Computed values

half-Heusler IrTaGe, (331)-oriented surface; r2SCAN+rVV10 (remark: may be polar); surface formation energy 2.80 J/m²
tetragonal Be2GeS4 [I-42m], (101)-oriented surface; r2SCAN+rVV10; VBM depth below vacuum 6.63 eV
trigonal AuAg2Y3Te6 [P31m]; HSE; formation energy from the elements -1.08 eV/atom
Pb4AsP3 [R-3]; r2SCAN+rVV10; elastic shear modulus 10 GPa; Young's modulus of elasticity 25 GPa
orthorhombic triiron nitride (Fe3N) [C222_1]; r²SCAN; largest local moment 2.55 μ_B; volume magnetization μ_0M 0.00 T; absolute spin polarisation at the Fermi level 0.00 %; FM stabilisation energy against the most favourable competing order -28 meV per magnetic atom; vs experiment: Fe3N (P6322): ordered moment = 2 μB (powder, for Fe, SQUID magnetometry); Fe3N (ε, P6322): saturation magnetisation = 1.407 T (298 K)
WOF4 [I4]; r²SCAN; bulk elastic modulus 15 GPa
orthorhombic Zr2Sc3N5 [Immm]; r²SCAN; cell volume per atom 11.6 Å³ per atom
Sc3Pt2AuSnSb2 [P3m1], (10-12) surface; r²SCAN (remark: may be polar); surface formation energy 1.44 J/m²
monoclinic MoW7Te16 [Pm]; Boltzmann equation in r2SCAN+rVV10 (remark: relaxed again to a c axis 9% shorter than its try's); relative coherence contribution to the lattice thermal conductivity at 300 K (BTE, r2SCAN) 2.00 %; average frequency-normalised phonon linewidth at 300 K (Boltzmann transport, r2SCAN) 0.70 %
tetragonal In2AsP [P-4m2]; HSE; wavenumber of the most intense infrared band (HSE06) 302 cm-1; HSE06 I_IR of the most intense line 589 km/mol per formula unit; total IR intensity per unit volume (HSE06) 12.07 km/mol per Å³; strongest IR line intensity normalized to the sum of all IR intensities, calculated with HSE06 45 %; HSE06 maximum zone-center phonon frequency without the non-analytical term correction 302 cm-1
rhombohedral AlGaO3 [R3c], (0001)-oriented surface; r²SCAN; surface formation energy 1.67 J/m²
rhombohedral ZrBiTe3 [R3m]; r2SCAN+D3 (remark: the magnetic order is undecided); largest local moment 0.19 μ_B; volume magnetization μ_0M 0.03 T; absolute spin polarisation at the Fermi level 33 %; FM stabilisation energy against the most favourable competing order 3 meV per magnetic atom
orthorhombic Cr3LaO6 [Cmcm]; harmonic phonons (r2SCAN+U, with PBEsol+U's Born charges); lowest q = 0 optical phonon wavenumber at the r2SCAN+U level (negative for an unstable mode) 68 cm-1; r2SCAN+U maximum zone-center phonon frequency without the nonanalytic correction 675 cm-1; r2SCAN+U frequency of the lowest cell-doubling zone-boundary phonon (imaginary modes listed as negative) 41 cm-1; lowest phonon frequency ω_min in r2SCAN+U (negative if imaginary, otherwise set to 0) 0 cm-1; maximum phonon frequency (r2SCAN+U) 676 cm-1; average phonon frequency (r2SCAN+U) 389 cm-1
cubic Pt3Co2O8 [P4_332]; r2SCAN+U; cell volume per atom 11.8 Å³ per atom
Ta3B2 [P4/mbm]; r²SCAN; density ρ 14.92 g/cc; decomposition energy (negative if stable) -32 meV atom⁻¹; cohesion energy 7.99 eV/atom; density of states at the Fermi level 0.24 per eV per atom; vs experiment: density = 15 g/cm³ (X-ray)
LaGaN2 [P21/c]; r²SCAN; total magnetic moment per atom 0.00 μB per atom
SiC2 [Pbam]; r2SCAN+rVV10; total magnetic moment per atom 0.00 μB per atom
rhombohedral PdFe2MgO6 [R3]; r2SCAN+U; formation energy from the elements -1.62 eV/atom
cubic CoFe2V [F-43m]; r²SCAN; formation energy from the elements -0.10 eV/atom
cubic WVBa2O6 [Fm-3m]; r2SCAN+U; formation energy from the elements -2.86 eV/atom
trigonal Cd5MgBa3As6 [P31m]; HSE06+D3; cell volume per atom 26.0 Å³ per atom
monoclinic Ta2Dy2Pb3SrO12 [P2_1]; r²SCAN (remark: 4f moments left out); total magnetic moment per atom 0.00 μB per atom
Ti2Be2C3 [P63/mmc]; r²SCAN; formation energy from the elements -0.55 eV/atom
GaAl3N4 [P3m1]; r2SCAN+rVV10; elastic shear modulus 127 GPa; Young's modulus of elasticity 316 GPa
Cs2Zn2As2Cl [I4/mmm]; r²SCAN; density ρ 4.88 g/cc; decomposition energy (negative if stable) 16 meV atom⁻¹; cohesion energy 2.57 eV/atom; density of states at the Fermi level 0.17 per eV per atom
hexagonal zirconium diiodide (ZrI2) [P6_3/mmc]; HSE06+D3; calculated smallest valence-to-conduction band separation at the same k-point 1.65 eV; density ρ 6.68 g/cc; decomposition energy (negative if stable) 8 meV atom⁻¹; vs experiment: ZrI2 (α (β-MoTe2 type), P21/m): band gap = 0.1 eV (approximate, electrical)
hexagonal AlIn2CuO5 [P-6m2]; r²SCAN; formation energy from the elements -2.00 eV/atom
tetragonal SnSbTe [P4/nmm]; r2SCAN+rVV10, for the best-conducting or the mean polarisation (remark: above a zero of ε1 at 5.44 eV that is too damped to count); ħω_p of the lowest plasmon (most conductive polarisation or polarisation average) 15.43 eV
CuAlTe2 [I-42d], (102) surface; r²SCAN; surface formation energy 0.45 J/m²
tetragonal SnThS [P4/nmm], (001)-oriented surface; r2SCAN+rVV10; surface formation energy 0.89 J/m²
tetragonal Al6Be6C3Se5S4 [P-4m2], temperature: 300; r²SCAN; maximum directional lattice thermal conductivity at 300 K from the Boltzmann transport equation with r2SCAN 58.89 W/m·K; average lattice thermal conductivity κ_L at 300 K without isotope scattering (Boltzmann transport equation, r2SCAN) 57.68 W/m·K; Γ_4ph/Γ_total of heat-carrying phonons at 300 K (r2SCAN, BTE) 4.8 %; phonon mean free path at which the normalized cumulative κ_L reaches 0.5 (BTE with r2SCAN, T = 300 K) 110.3 nm; κ_L along a at 300 K (BTE, r2SCAN) 58.89 W/m·K; κ_L along b at 300 K (r2SCAN, phonon BTE) 58.89 W/m·K
corundum-type In2O3 [R-3c]; r²SCAN; elastic shear modulus 68 GPa; Young's modulus of elasticity 182 GPa; vs experiment: In2O3 (phase not stated): Young's modulus = 160.03 GPa (film, 298 K, crystallised by plasma bombardment at -800 V bias, on glass, 30 nm indentation depth, nanoindentation)